First-principles data

- BeIn2SnAs2P2 (No. 5), under 1 GPa: GGA-PBEsol lowest optical phonon at the zone centre (negative if imaginary) 66.45 cm⁻¹
- CdSe (No. 136): optB88-vdW (remark: without LO-TO splitting) top optical phonon 188 cm⁻¹
- ordered MoS1.25Se0.75 (No. 8): HISS+SOC theoretical band gap 1.35 eV
- BaAuSi2P3 (No. 11): r²SCAN volume 23.6 Å³ per atom
- ordered CuIn0.5Ga0.5O2 (No. 187): r²SCAN+D3(BJ) theoretical smallest direct gap 1.454 eV
- Be2CdZn2S5 (No. 160): MACE-MPA-0 (machine-learned potential) volume 18.9 Å³ per atom
- TiAl2 (No. 191): r²SCAN (remark: without LO-TO splitting) top optical phonon 418 cm⁻¹
- ZrPd2Mg (No. 194): r²SCAN density 7.630 g/cm³, mean distance to the nearest neighbour 2.706 Å, lattice constant a 4.388 Å, lattice constant c 8.573 Å, mean distance from the Mg site to its 6 nearest neighbours 2.646 Å
- Sc3AlN (Cmmm): DFT-LDA density of states within about 0.2 eV of the Fermi level 0.540 states/eV per atom
- Hf4Ta2Nb2Si3Ge (C2): r²SCAN energy of formation -0.71 eV per atom
- CaAg2In (I4/mmm): r²SCAN theoretical band gap 0.00 eV
- TlCoCl3 (No. 194): GGA-PBEsol lattice constant a 6.775 Å, lattice constant c 5.692 Å, density 5.426 g/cm³, mean distance to the nearest neighbour 2.578 Å, shortest distance from Co to its first shell of neighbours 2.375 Å, longest distance from Co to its first shell of neighbours 2.375 Å [experiment: a = 6.907, c = 5.981 Å (X-ray powder photographs)]